Computed values

We ran LDA on SnZrO3 (P4mm) (-0.5% uniaxial strain along [110]) and found that its calculated energy gap is 1.31 eV.
When Cd2SnSiAs4 (No. 121) is calculated with r²SCAN, the ΔE_f is -0.15 eV atom⁻¹.
We ran TASK on UBi2O6 (No. 164) (+0.5% biaxial strain in the (0001) plane) and found that its calculated energy gap is 1.77 eV.
We ran PBEsol on Zn4S2SeTe (No. 42) (remark: doubtful: it relaxed to a cell whose proportions differ from the given one's by over 8%) and found that its atomic volume is 22.0 A^3/atom.
We ran r²SCAN on HfTi2Pt4Sb4 (Ama2) and found that its average electron effective mass is 0.63 m₀.
We ran mTASK on MgZnGa2Al2O8 (Imm2) and found that its strong optical absorption onset E_onset at 10 μm⁻¹ is 6.629 eV, its reflectivity R(λ = 589 nm) is 6.257 %, its refractive index n (λ = 589 nm) is 1.667, its extinction coefficient k at 589 nm is 0.000, its refractive index n (λ = 193 nm) is 1.876 and its extinction coefficient k at 193 nm is 0.128.
We ran r²SCAN+D3(BJ) on InSb3S2Se2Te2 (No. 8) and found that its calculated energy gap is 0.18 eV.
We ran PET-MAD-S 1.6 (machine-learned potential) on Sr2PtHg (R3m) and found that its stiffness matrix element C44 is 12.20 GPa, its Poisson's ratio (Hill) is 0.348, its v_L (polycrystal) is 2.753 km s⁻¹, its v_t (polycrystal) is 1.330 km s⁻¹ and its θ_D from the mean sound velocity is 134.3 K.
When Sn2BiAsSe2S3 (No. 8) is calculated with PBEsol, the atomic volume is 25.2 A^3/atom.
When Mg3Cu2Zn2P4 (P-3m1) (-2.4% uniaxial strain along [11-20]) is calculated with HSE06, the calculated energy gap is 0.00 eV.
We ran PBEsol on Fe7Pd2 (No. 164) (on the lattice of Fe7Co2) and found that its net magnetization is 2.00 Bohr magnetons per atom.
When Zn4P6N12S (I-43m) is calculated with PBEsol, the atomic volume is 11.9 A^3/atom.
When Mo2Ru7Co (No. 156) is calculated with LDA, the density of electronic states g(E) within roughly 0.2 eV on either side of the Fermi level is 0.974 states/eV per atom, the spin polarisation near the Fermi level is -1.59 % and the maximum local spin moment is 0.394 Bohr magnetons.
We ran SevenNet-l3i5 (machine-learned potential) on Sc2SbO2 (No. 139) and found that its atomic volume is 17.5 A^3/atom.
We ran PBEsol on MnHgI2 (No. 12) and found that its net magnetization is 0.00 Bohr magnetons per atom.
When chalcopyrite zinc tin antimonide is calculated with MACE-MPA-0 (machine-learned potential), the ΔE_f is -0.06 eV atom⁻¹.
As measured, C6H3F3 (C2/c) at ambient pressure has a volume of 11.65 Å³/atom (233 K, diffraction). When C6H3F3 (No. 15) (at 3 GPa) is calculated with HSE06+D3, the atomic volume is 9.3 A^3/atom.
As measured, SiC (phase not stated) has a band gap of 3.0 eV (298 K). When 36H-silicon carbide is calculated with HSE06, the calculated energy gap is 2.73 eV.
We ran MS2 on Ti3Pd5 (No. 123) (+2.4% uniaxial strain along [100]) and found that its density of electronic states g(E) within roughly 0.2 eV on either side of the Fermi level is 0.638 states/eV per atom.
When W2Ir4CuNi (No. 129) is calculated with r²SCAN, the density of electronic states g(E) within roughly 0.4 eV on either side of the Fermi level is 0.631 states/eV per atom.
We ran r²SCAN+rVV10 on LaLuAl2O6 (P4/mmm) and found that its average electron effective mass is 0.51 m₀.
When LaYTa2O8 (No. 5) (-1% biaxial strain in the (001) plane) is calculated with HSE06@PBE, the calculated E_g^dir is 6.031 eV.
When IrCuN4 (No. 65) is calculated with N12, the ΔE_f is 1.64 eV atom⁻¹.
When Ti2Cu2WRu3 (No. 99) is calculated with SevenNet-0 (machine-learned potential), the atomic volume is 14.4 A^3/atom.
When SnAu2SbBi2 (No. 8) (at 3 GPa) is calculated with HISS+SOC, the calculated energy gap is 0.00 eV.
We ran AM05 on La2PdAs2 (No. 194) (at 1.5 GPa) and found that its calculated energy gap is 0.00 eV.
When SiTe2 (Pa-3) is calculated with PET-OMat-S (machine-learned potential) (remark: doubtful: it includes the strain energy of another functional's geometry), the ΔE_f is 0.18 eV atom⁻¹.
In the lab, NpP (Fm-3m) shows an ordered moment of 2.2 μB (for Np). We ran OFR2 on NpP (Fm-3m) and found that its density of electronic states g(E) within roughly 0.2 eV on either side of the Fermi level is 2.020 states/eV per atom, its average Fermi velocity is 1.115 10⁵ m/s, its spin polarisation near the Fermi level is 83.21 % and its maximum local spin moment is 3.516 Bohr magnetons.
When LiTiPtGa (No. 131) is calculated with r²SCAN, the reflectivity R(λ = 589 nm) is 58.88 %, the refractive index n (λ = 589 nm) is 3.424, the extinction coefficient k at 589 nm is 3.706, the refractive index n (λ = 193 nm) is 1.220 and the extinction coefficient k at 193 nm is 2.044.
We ran PET-MAD-S 1.6 (machine-learned potential) on Nb6CuAsP (P-6) (+2.4% biaxial strain in the (0001) plane) and found that its energy relative to the unstrained structure is 17.33 meV atom⁻¹ and its average of the two in-plane principal stresses (tension taken as positive) is 6.714 GPa.
When C3H20N4Te10 (No. 42) is calculated with rVV10, the ΔE_f is 0.14 eV atom⁻¹.
We ran HSE06 on dibarium trisilicate (No. 12) (on the lattice of Sr2Si3O8) and found that its calculated energy gap is 5.52 eV.